DFT results

[DFT (PBE)] Ga2S2Se (#44): distance from gallium to the furthest atom in its first coordination sphere = 2.371 Å
[DFT (PBE)] O2Zr (#137), pressure: 5 GPa (remark: doubtful): harmonic mean of the directional hole effective masses = 1.501 mₑ
[DFT-LDA] cubic O3PbZr (#221): enthalpy of formation = -2.84 eV per atom
[SevenNet-0 (machine-learned potential)] CSi5Sn2 (#111): enthalpy of formation = 0.27 eV per atom
[MS2] cubic GeTe (#225): average volume per atom = 25.4 Å^3/atom; vs experimental value: volume = 26.81 Å³/atom (diffraction)
[SevenNet-l3i5 (machine-learned potential)] Co4NiSn10 (#139) (remark: without LO-TO splitting): highest Γ-point phonon frequency = 143 cm⁻¹
[rev-vdW-DF2] HfS4Sn (#164): harmonic mean of the directional hole effective masses = 0.796 mₑ
[DFT (PBEsol)] FeO4V-II, strained +0.75% in shear between [010] and [001]: total magnetic moment per atom = 0.80 Bohr magnetons per atom
[HSE06@PBE] Li2CdSiS4 (I-4), -3% uniaxial strain along [001]: theoretical Eg = 4.17 eV; vs experimental value: unstrained Li2CdSiS4 (orthorhombic, Pmn21): band gap = 3.76 eV
[PW91] ordered Sn0.75Si0.25C (#215): harmonic mean of the directional hole effective masses = 0.506 mₑ
[RPBE] La2Rh2Li (P4/mbm): compression modulus = 61 GPa
[GFN1-xTB (tight binding)] 2H-CSi, -1.5% strain applied along the [11-20] axis: harmonic mean of the directional hole effective masses = 1.057 mₑ, strain energy = 2.849 meV atom⁻¹, longitudinal stress in uniaxial tension (+) or compression (−) = -5.383 GPa; vs experimental value: unstrained CSi (4H, P63mc): hole mass = 1 m_e (300 K)